Simulation summary

crystal  symmetry  case  theory  remark  result  experimental value
rhombohedral Ga$_{2}$TeS  R3m  at 1 GPa  r2SCAN+D3(BJ)  -  calculated E$_{g}$ (direct) 0.876 eV  -
Bi3AsS2Se4  Cm  -  r2SCAN+SOC  doubtful: it includes the strain energy of another functional's geometry  formation energy from the elements -0.25 eV atom⁻¹  -
Zr3Au2Ga  P4/mmm  -  r2SCAN+rVV10+SOC  -  atomic volume 18.8 Å³/atom  -
hexagonal YTeF  P6$_{3}$mc  -  PET-MAD-S 1.6 (machine-learned potential)  without LO-TO splitting  highest optical phonon frequency at Γ 294 cm⁻¹  -
ScAgSe2  R3m  +3% uniaxial strain along [0001], other dimensions held  LDA  -  E(ε) − E(0) 9.109 meV per atom; σ$_{uniaxial}$ (tensile > 0) 4.343 GPa  -
trigonal GaAl$_{2}$N$_{3}$ (gallium aluminum nitride)  P$\bar{3}$m1  [0001], [1$\bar{1}$00] shear strain component = +3.6%  r2SCAN  -  average nearest-neighbour interatomic distance 2.009 angstrom; shortest center-to-vertex distance in the Al coordination polyhedron 2.001 angstrom; first-shell Al bond distance (max.) 2.053 angstrom  -
tetragonal CaMgS$_{2}$ (calcium magnesium sulfide)  P4/mmm  -  r2SCAN+D4  -  hole effective mass (harmonic mean over directions) 0.493 m_0  -
rhombohedral LaPtAl$_{4}$Ge$_{2}$ (lanthanum platinum aluminum germanide)  R$\bar{3}$m  -  SevenNet-l3i5 (machine-learned potential)  -  atomic volume 20.8 Å³/atom  -
orthorhombic Ta-Ru-Pt-Pd compound TaRuPtPd  Pmmm  -  HSE06  -  DOS within ~0.2 eV of E$_{F}$ 0.519 states/eV per atom; Fermi-surface average of v$_{F}$ 4.306 10⁵ m/s  -
tetragonal Mn$_{2}$As (manganese arsenide)  P4/nmm  +2% strain applied along the [100] axis  r2SCAN  -  atomic volume 15.8 Å³/atom  unstrained Mn2As (P4/nmm): volume 14.86 Å³/atom (diffraction)
HP-Bi$_{2}$O$_{3}$  P31c  -  r2SCAN0+SOC  -  atomic volume 16.0 Å³/atom  Bi2O3 (P-421c): volume 16.91 Å³/atom (diffraction)
orthorhombic KTlAgTaSe$_{4}$  I222  -  PET-OMAD-S+D3(BJ) (machine-learned potential)  without LO-TO splitting  highest optical phonon frequency at Γ 267 cm⁻¹  -
InMnGaF6  P312  -  PBEsol0  -  atomic volume 16.3 Å³/atom  -
orthorhombic InAl$_{2}$PSb$_{2}$  Imm2  -  HSE06  -  calculated band gap 1.57 eV  -
tetragonal CsRb$_{4}$AgO$_{2}$Te  P4/mmm  -  HSE06  -  calculated band gap 2.41 eV  -
RbCl2F  P4/mmm  -  LDA  -  ε(0) 25.2  -